First-principles data

compound & space group & measured & method & average volume per atom [A^3/atom] \\
\hline
tin dioxide (SnO$_2$) & P6$_2$22, hexagonal & SnO2 (P42/mnm): volume = 11.92 Å³/atom (diffraction) & PET-OMat-S (machine-learned potential) & 23.1 \\